Simulation summary

cubic sodium sulfide / DFT-r2SCAN / volume 22.8 Å³/atom; vs measured: volume = 23.39 Å³/atom (diffraction)
MgZnO2 (space group R-3m), -0.8% uniaxial strain along [1-100] / rigid-ion Morse (force field) (remark: without LO-TO splitting) / top optical phonon 709 cm-1
cubic calcium chloride (space group Fm$\bar{3}$m), with the lattice vectors of SrCl$_{2}$ / HSE06@PBE / calculated band gap 6.15 eV; vs measured: unstrained CaCl2 (Pnnm): band gap = 10.5 eV (single crystal, XPS and quantum yield)
3C-SiC (space group F-43m), at 6 GPa / Tersoff (force field) / volume 10.1 Å³/atom; vs measured: SiC (F-43m) at ambient pressure: volume = 10.35 Å³/atom (diffraction)
hcp yttrium (space group P6$_{3}$/mmc), external pressure of 1.5 GPa / PW91 / calculated band gap 0.00 eV; vs measured: Y (α, P63/mmc) at ambient pressure: band gap = 0 eV (a metal, no gap)
NaAlSi (space group P4/nmm) / DFT-PBEsol (remark: doubtful) / phonon-limited resistivity at 300 K 94.0 μΩ cm; vs measured: resistivity = 900 μΩ cm (anti-PbFCl type, tetragonal, single crystal, in the basal plane, 300 K, four-terminal resistivity)
Ti3RuOs2 (space group P-3m1) / DFT-PBEsol / calculated band gap 0.00 eV
NaCl-type barium telluride, under biaxial strain of -1% in the (110) plane / DFT (LDA) / volume 40.1 Å³/atom; vs measured: unstrained BaTe (Fm-3m): volume = 42.62 Å³/atom (diffraction)
cubic zinc telluride (space group F$\bar{4}$3m) / PET-OMAD-S (machine-learned potential) (remark: without LO-TO splitting) / top optical phonon 184 cm-1; vs measured: highest zone-centre phonon = 177 cm⁻¹ (zinc blende, single crystal, 300 K, off-resonance Raman)
cesium silver bismuth chloride double perovskite / DFT-PBEsol / volume 30.4 Å³/atom; vs measured: volume = 31.43 Å³/atom (293 K, diffraction)
cubic VWSi (space group F$\bar{4}$3m) / DFT (LDA) / net moment 0.31 μB/atom
LiAsO3 (space group R-3c) / SevenNet-l3i5+D3(BJ) (machine-learned potential) / lowest optical phonon at the zone centre (negative if imaginary) -95.72 cm⁻¹